- TiCo2Al (P4/mmm): LDA (remark: doubtful) volume 11.6 Å³/atom
- ordered In0.5Ga0.25Al0.25Sb (#25), +2% uniaxial strain along [010], other dimensions held: LDA (remark: doubtful) energy relative to the unstrained cell 3.169 meV/atom
- Co1 Mn2 Ni1 (#10), -1.2% biaxial strain in the (001) plane: GGA-PBEsol lattice constant a 4.135 Å, lattice constant b 2.394 Å, lattice constant c 4.265 Å, density 9.458 g/cm³, mean distance to the nearest neighbour 2.389 Å, shortest distance from Co to its first shell of neighbours 2.389 Å
- grattarolaite (Fe3PO7) (R3m): GGA-PBE (remark: not the ground state) largest spin moment on one atom 3.996 μB; vs measured: ordered moment 4.14 μB (rhombohedral, for Fe, neutron powder diffraction)
- ordered NiGe0.25Si0.75 (#4), -4.5% biaxial strain in the (001) plane: SCAN density of states within about 0.4 eV of the Fermi level 0.251 states/eV per atom
- Bi1 Fe1 O3 (#161), -0.5% biaxial strain in the (0001) plane: GGA-PBEsol (remark: not the ground state) strain normal to the (0001) plane 0.589 %
- C8 Hf5 Nb3 (#123), -0.75% biaxial strain in the (100) plane: GGA-PBEsol volume 11.6 Å³/atom
- BaTi2Sb2S (P4/mmm), +1.6% uniaxial strain along [001], other dimensions held: GGA-PBEsol net magnetic moment 0.28 μB/atom
- Bi2 Pb1 Te4, freestanding sheet: GGA-PBEsol electron affinity 4.42 eV
- Ga1 P1: HSE06@PBE calculated smallest direct gap 2.456 eV; vs measured: smallest direct gap 2.77 eV (298 K, spectroscopic ellipsometry)
- cubic CsPbBr3 (Pm-3m), +5.4% shear strain between [001] and [110]: HSE06@PBE calculated smallest direct gap 1.890 eV
- VMoN2 (P63/mmc), -1.6% biaxial strain in the (0001) plane: MACE-MPA-0 (machine-learned potential) energy relative to the unstrained cell 11.17 meV/atom, mean in-plane stress, positive in tension -12.35 GPa